{"compound": "anatase (TiO2)", "system": "at 2.5 GPa", "lab value": "TiO2 (anatase, I41/amd): bulk modulus = 179 GPa (single crystal, 298 K, high-pressure single-crystal X-ray diffraction)", "method": "PET-OMAD-S (machine-learned potential)", "bulk modulus B [GPa]": 199}